First-principles data

optB88-vdW run on PbRhTiLi (F-43m, No. 216), lattice fixed to that of LiZrRhPb finished: Hill-averaged Poisson ratio = 0.381, longitudinal acoustic velocity (polycrystalline average) = 3.471 km s⁻¹, transverse wave speed cT in a polycrystalline solid = 1.524 km s⁻¹, θD from elastic constants = 195.2 K
HSE12 run on CdCu4Zr (F-43m, No. 216) finished: Hill-averaged Poisson ratio = 0.281, longitudinal acoustic velocity (polycrystalline average) = 4.919 km s⁻¹, transverse wave speed cT in a polycrystalline solid = 2.714 km s⁻¹, θD from elastic constants = 368.3 K
GGA-PBEsol run on CoRb3H6 (Fm-3m, No. 225) finished: Hill-averaged Poisson ratio = 0.245, longitudinal acoustic velocity (polycrystalline average) = 3.632 km s⁻¹, transverse wave speed cT in a polycrystalline solid = 2.111 km s⁻¹, θD from elastic constants = 283.2 K
GGA-PBEsol run on In4Hg3CdLa4Mg4 (P-43m, No. 215), lattice fixed to that of Mg4La4Zn3CdIn4 finished: Hill-averaged Poisson ratio = 0.380, longitudinal acoustic velocity (polycrystalline average) = 3.428 km s⁻¹, transverse wave speed cT in a polycrystalline solid = 1.510 km s⁻¹, θD from elastic constants = 175.8 K
r²SCAN run on half-Heusler SnNiTi finished: Hill-averaged Poisson ratio = 0.265, longitudinal acoustic velocity (polycrystalline average) = 5.735 km s⁻¹, transverse wave speed cT in a polycrystalline solid = 3.242 km s⁻¹, θD from elastic constants = 416.0 K; vs experiment: Poisson's ratio = 0.271 (half-Heusler, polycrystal, RUS), Debye temperature = 417 K (calorimetric, low-temperature specific heat)
GGA-PBEsol run on CoBaNaH6 (F-43m, No. 216) finished: Hill-averaged Poisson ratio = 0.304, longitudinal acoustic velocity (polycrystalline average) = 4.116 km s⁻¹, transverse wave speed cT in a polycrystalline solid = 2.184 km s⁻¹, θD from elastic constants = 319.2 K
HSE run on Cs2NaCrF6 (Fm-3m) finished: Hill-averaged Poisson ratio = 0.299, longitudinal acoustic velocity (polycrystalline average) = 3.678 km s⁻¹, transverse wave speed cT in a polycrystalline solid = 1.970 km s⁻¹, θD from elastic constants = 255.7 K
GGA-PBEsol run on InCuNi4 (F-43m, No. 216) finished: Hill-averaged Poisson ratio = 0.350, longitudinal acoustic velocity (polycrystalline average) = 5.265 km s⁻¹, transverse wave speed cT in a polycrystalline solid = 2.526 km s⁻¹, θD from elastic constants = 367.2 K
r2SCAN+D3(BJ) run on Pt3SSe5 (P31m, No. 157) (remark: doubtful) finished: Hill-averaged Poisson ratio = 0.225
r²SCAN run on Cr7Ge (Pm-3, No. 200) finished: Hill-averaged Poisson ratio = 0.303, longitudinal acoustic velocity (polycrystalline average) = 7.294 km s⁻¹, transverse wave speed cT in a polycrystalline solid = 3.876 km s⁻¹, θD from elastic constants = 568.8 K
WC run on CrCsSe2 (R-3m, No. 166) finished: Hill-averaged Poisson ratio = 0.256, longitudinal acoustic velocity (polycrystalline average) = 3.928 km s⁻¹, transverse wave speed cT in a polycrystalline solid = 2.249 km s⁻¹, θD from elastic constants = 253.5 K
GGA-PBEsol run on MnMg2Se3 (Imm2, No. 44) finished: Hill-averaged Poisson ratio = 0.372, longitudinal acoustic velocity (polycrystalline average) = 4.341 km s⁻¹, transverse wave speed cT in a polycrystalline solid = 1.962 km s⁻¹, θD from elastic constants = 223.8 K
LDA run on RuScK2O6 (Fm-3m, No. 225) finished: Hill-averaged Poisson ratio = 0.259, longitudinal acoustic velocity (polycrystalline average) = 8.066 km s⁻¹, transverse wave speed cT in a polycrystalline solid = 4.601 km s⁻¹, θD from elastic constants = 663.4 K
SOGGA run on PdCs2H6 (Fm-3m, No. 225), lattice fixed to that of Rb2PdH6 finished: Hill-averaged Poisson ratio = 0.411, longitudinal acoustic velocity (polycrystalline average) = 2.732 km s⁻¹, transverse wave speed cT in a polycrystalline solid = 1.064 km s⁻¹, θD from elastic constants = 140.7 K
GGA-PBEsol run on InSbS2 (P4/mmm, No. 123) (remark: doubtful) finished: Hill-averaged Poisson ratio = 0.376, transverse wave speed cT in a polycrystalline solid = 1.812 km s⁻¹, θD from elastic constants = 215.4 K
GGA-PBEsol run on BaP2HfO6 (R-3m, No. 166), lattice fixed to that of BaB2HfO6 finished: Hill-averaged Poisson ratio = 0.354, longitudinal acoustic velocity (polycrystalline average) = 5.092 km s⁻¹, transverse wave speed cT in a polycrystalline solid = 2.421 km s⁻¹, θD from elastic constants = 346.7 K
HSE run on Cu3V (P63/mmc, No. 194) (remark: not the ground state) finished: Hill-averaged Poisson ratio = 0.334, longitudinal acoustic velocity (polycrystalline average) = 4.748 km s⁻¹, transverse wave speed cT in a polycrystalline solid = 2.373 km s⁻¹, θD from elastic constants = 335.2 K
GGA-PBEsol run on Ta4Li3NaO12 (Im-3, No. 204) finished: Hill-averaged Poisson ratio = 0.192, longitudinal acoustic velocity (polycrystalline average) = 6.293 km s⁻¹, transverse wave speed cT in a polycrystalline solid = 3.886 km s⁻¹, θD from elastic constants = 577.3 K
r²SCAN run on GaCoRuZr (F-43m, No. 216) finished: Hill-averaged Poisson ratio = 0.289, longitudinal acoustic velocity (polycrystalline average) = 5.956 km s⁻¹, transverse wave speed cT in a polycrystalline solid = 3.244 km s⁻¹, θD from elastic constants = 441.7 K
r²SCAN run on PdRhMo6 (Pm-3, No. 200) finished: Hill-averaged Poisson ratio = 0.357, longitudinal acoustic velocity (polycrystalline average) = 5.991 km s⁻¹, transverse wave speed cT in a polycrystalline solid = 2.823 km s⁻¹, θD from elastic constants = 381.1 K
GGA-PBEsol run on NiPtFe6 (Fm-3m, No. 225) finished: Hill-averaged Poisson ratio = 0.354
GGA-PBEsol run on AgNb3 (Pm-3n, No. 223) finished: Hill-averaged Poisson ratio = 0.355, longitudinal acoustic velocity (polycrystalline average) = 5.292 km s⁻¹, transverse wave speed cT in a polycrystalline solid = 2.508 km s⁻¹, θD from elastic constants = 324.4 K
r²SCAN run on S (Pm-3m), at 1.5 GPa finished: Hill-averaged Poisson ratio = 0.416, longitudinal acoustic velocity (polycrystalline average) = 6.141 km s⁻¹, transverse wave speed cT in a polycrystalline solid = 2.330 km s⁻¹, θD from elastic constants = 308.1 K; vs experiment: S (amorphous, glassy) at ambient pressure: Poisson's ratio = 0.379 (273 K); S (α, Fddd) at ambient pressure: Debye temperature = 250 K
GGA-PBEsol run on CoRu3 (Imm2, No. 44) finished: Hill-averaged Poisson ratio = 0.272, longitudinal acoustic velocity (polycrystalline average) = 6.780 km s⁻¹, transverse wave speed cT in a polycrystalline solid = 3.792 km s⁻¹, θD from elastic constants = 540.2 K
r²SCAN run on GeTe2 (Pa-3, No. 205), lattice fixed to that of PbTe2 finished: Hill-averaged Poisson ratio = 0.132, longitudinal acoustic velocity (polycrystalline average) = 2.432 km s⁻¹, transverse wave speed cT in a polycrystalline solid = 1.584 km s⁻¹, θD from elastic constants = 152.9 K
r²SCAN run on RuScRb2O6 (Fm-3m, No. 225), lattice fixed to that of K2ScRuO6 finished: Hill-averaged Poisson ratio = 0.259, longitudinal acoustic velocity (polycrystalline average) = 7.402 km s⁻¹, transverse wave speed cT in a polycrystalline solid = 4.220 km s⁻¹, θD from elastic constants = 599.3 K
r²SCAN run on WMg6O8 (Fm-3m, No. 225) finished: Hill-averaged Poisson ratio = 0.227, longitudinal acoustic velocity (polycrystalline average) = 7.423 km s⁻¹, transverse wave speed cT in a polycrystalline solid = 4.411 km s⁻¹, θD from elastic constants = 671.6 K
r²SCAN run on IrTa7 (Im-3m, No. 229) finished: Hill-averaged Poisson ratio = 0.393, longitudinal acoustic velocity (polycrystalline average) = 4.100 km s⁻¹, transverse wave speed cT in a polycrystalline solid = 1.723 km s⁻¹, θD from elastic constants = 224.2 K
GGA-PBEsol run on vacancy-ordered double perovskite SnCs2Cl6 finished: Hill-averaged Poisson ratio = 0.268, longitudinal acoustic velocity (polycrystalline average) = 2.360 km s⁻¹, transverse wave speed cT in a polycrystalline solid = 1.330 km s⁻¹, θD from elastic constants = 140.8 K
r²SCAN run on InGa2As2Sb (P3m1, No. 156) (remark: doubtful: two programs disagree under PBEsol) finished: Hill-averaged Poisson ratio = 0.257, Vickers hardness HV from an empirical formula = 5.052 GPa, transverse wave speed cT in a polycrystalline solid = 2.479 km s⁻¹, θD from elastic constants = 274.3 K
r²SCAN run on Li6W (Fm-3m, No. 225) finished: Hill-averaged Poisson ratio = 0.285, longitudinal acoustic velocity (polycrystalline average) = 3.642 km s⁻¹, transverse wave speed cT in a polycrystalline solid = 1.998 km s⁻¹, θD from elastic constants = 247.6 K
GGA-PBEsol run on CoNbTaTi (F-43m, No. 216) finished: Hill-averaged Poisson ratio = 0.331, longitudinal acoustic velocity (polycrystalline average) = 5.190 km s⁻¹, transverse wave speed cT in a polycrystalline solid = 2.610 km s⁻¹, θD from elastic constants = 353.7 K